DFT results

InN (F-43m), -1% uniaxial strain along [110] | SOGGA11 | volume 15.7 Å³ per atom [experiment: unstrained InN (P63mc): volume = 15.39 Å³/atom (diffraction)]
CuSnCl6 (R-3, rhombohedral) | SevenNet-l3i5 (machine-learned potential) (remark: without LO-TO splitting) | highest zone-center phonon frequency 277 cm⁻¹